Simulation summary

r2SCAN predicts that intermetallic AgCu3 (Pmmm) has a cell volume per atom of 13.0 Å³/atom.
LDA predicts that MgCo6P4 (magnesium cobalt phosphide) (P-6m2) has a cell volume per atom of 10.8 Å³/atom. In the lab, it shows a volume of 11.62 Å³/atom (diffraction).
PBEsol predicts that BrNSr2 (R-3m) has a cell volume per atom of 23.9 Å³/atom. As measured, BrNSr2 (R-3m) has a volume of 24.37 Å³/atom (diffraction).
r2SCAN predicts that Ag2Br3ClCsTl (P1) has a cell volume per atom of 34.9 Å³/atom.
SevenNet-0 (machine-learned potential) gives La5YO9 (lanthanum yttrium oxide) (P31m) a cell volume per atom of 16.2 Å³/atom.
HISS predicts that Al3B2NAs4 (R3m) has a cell volume per atom of 16.2 Å³/atom.
PET-OMat-S (machine-learned potential) predicts that ordered LiMg0.5Zn0.5Sb (P-4m2) has a cell volume per atom of 23.4 Å³/atom.
PBEsol gives BaIrSiO6 (P312) (remark: doubtful) a cell volume per atom of 13.7 Å³/atom.
SG4 gives Pt2IrGe (Fmmm) a cell volume per atom of 14.7 Å³/atom.
HSE06 gives Rb3P (P63/mmc) a cell volume per atom of 40.9 Å³/atom.
HSE06 predicts that LiNaSO4 (I-4) has a cell volume per atom of 13.6 Å³/atom. In experiments on LiNaSO4 (P31c), the volume is 11.83 Å³/atom (296 K, diffraction).
r2SCAN predicts that CaYSb (calcium yttrium antimonide) (P4/nmm) has a cell volume per atom of 30.1 Å³/atom.
r2SCAN predicts that intermetallic Ta2W2Co (I4/mmm) (remark: not the ground state) has a cell volume per atom of 15.8 Å³/atom.
rev-vdW-DF2 gives ordered CuIn0.5Ga0.5Se0.5Te1.5 (P1) (at a pressure of 6 GPa) a cell volume per atom of 25.8 Å³/atom.
PET-OMat-S+D3(BJ) (machine-learned potential) predicts that β-MoSi2 (P6222) (-1.2% equibiaxial strain in (10-10)) has a cell volume per atom of 12.8 Å³/atom. As measured, unstrained MoSi2 (I4/mmm) has a volume of 13.42 Å³/atom (diffraction).
rigid-ion Morse (force field) gives ordered Mg0.5Zn0.5O (R3m) (-1.5% equibiaxial strain in (0001)) a cell volume per atom of 11.7 Å³/atom.
SevenNet-0 (machine-learned potential) predicts that intermetallic Sc2Ti3Ir (R-3m) (remark: doubtful: it relaxed to a cell whose proportions differ from the given one's by over 8%) has a cell volume per atom of 18.5 Å³/atom.
PET-OMat-S (machine-learned potential) predicts that La2SbSe (C2/m) has a cell volume per atom of 31.7 Å³/atom.
MACE-MPA-0 (machine-learned potential) gives LaY3O (lanthanum yttrium oxide) (P4/mmm) a cell volume per atom of 26.0 Å³/atom.
HSE12s gives Sc3GaO (scandium gallium oxide) (P63/mmc) a cell volume per atom of 16.7 Å³/atom.
r2SCAN predicts that RbScO2 (rubidium scandium oxide) (P4/nmm) (at a pressure of 3 GPa) has a cell volume per atom of 16.8 Å³/atom. In experiments on RbScO2 (P63/mmc) at ambient pressure, the volume is 14.63 Å³/atom (diffraction).
r²SCAN+D3(BJ) predicts that Hf2NbTiN2 (Amm2) has a cell volume per atom of 14.0 Å³/atom.
PET-OMat-S (machine-learned potential) predicts that ordered Zr0.5Ti0.5GeO4 (Immm) (at a pressure of 2.5 GPa) has a cell volume per atom of 10.7 Å³/atom.
r²SCAN+rVV10 gives Ba2GeO4 (Fddd) a cell volume per atom of 18.2 Å³/atom.
MS0 predicts that intermetallic MgZrMn4 (F-43m) has a cell volume per atom of 13.2 Å³/atom.
HSE06 gives Li2Te (lithium telluride) (P4/nmm) a cell volume per atom of 21.2 Å³/atom. Measurements on Li2Te (Fm-3m) find a volume of 22.93 Å³/atom (diffraction).
LDA predicts that InSe (indium selenide) (Pnnm) has a cell volume per atom of 24.5 Å³/atom.
PBEsol predicts that ordered Hf0.5Ti0.5GeO4 (I-4) (at a pressure of 2 GPa) has a cell volume per atom of 9.8 Å³/atom.
SevenNet-l3i5 (machine-learned potential) predicts that CsZnScF6 (P312) has a cell volume per atom of 19.6 Å³/atom.
r2SCAN predicts that ordered Sn0.5Si0.5HfO4 (P2/m) has a cell volume per atom of 11.3 Å³/atom.
PET-MAD-S 1.6 (machine-learned potential) predicts that Cs2Rb3KAt6 (Cm) has a cell volume per atom of 58.3 Å³/atom.
SCAN predicts that IrPt4 (I4/m) has a cell volume per atom of 14.5 Å³/atom.